First-principles data

## GaPt$_{2}$V in Fm$\bar{3}$m
LDA results
volume per atom: 14.3 Å³/atom

## CoFe$_{2}$ in I4/mmm, at 4 GPa
AM05 results
volume per atom: 10.8 Å³/atom

## K$_{2}$SSnTe$_{2}$ in P3m1
PBEsol results
volume per atom: 31.6 Å³/atom

## RbKAgAs in P21/m
r2SCAN results
volume per atom: 31.4 Å³/atom

## AsIn$_{3}$Sb$_{2}$ in P$\bar{3}$m1
OFR2 results
volume per atom: 25.8 Å³/atom

## Ag$_{2}$AsCu$_{4}$PS$_{8}$ in Pm
MACE-MPA-0 (machine-learned potential) results
volume per atom: 19.5 Å³/atom

## AgTeTl in Pnma, +1.6% biaxial strain in the (001) plane
HSE06 results
volume per atom: 29.0 Å³/atom
experimental value: unstrained AgTeTl (Pnma): volume = 27.63 Å³/atom (diffraction)

## TiY$_{4}$Zn$_{6}$Zr in C2/m
PBEsol results
volume per atom: 20.0 Å³/atom

## O$_{12}$WY$_{6}$ in R$\bar{3}$
PET-MAD-S 1.6 (machine-learned potential) results
volume per atom: 13.5 Å³/atom
experimental value: volume = 13.45 Å³/atom (diffraction)

## GeO$_{4}$Ti in Cmmm
rigid-ion Morse (force field) results
volume per atom: 9.9 Å³/atom

## MoPt$_{2}$W in Pmmm
PET-OMAD-S (machine-learned potential) results
volume per atom: 14.9 Å³/atom

## Al$_{3}$As$_{2}$InN$_{2}$ in Cm
r2SCAN results
volume per atom: 16.8 Å³/atom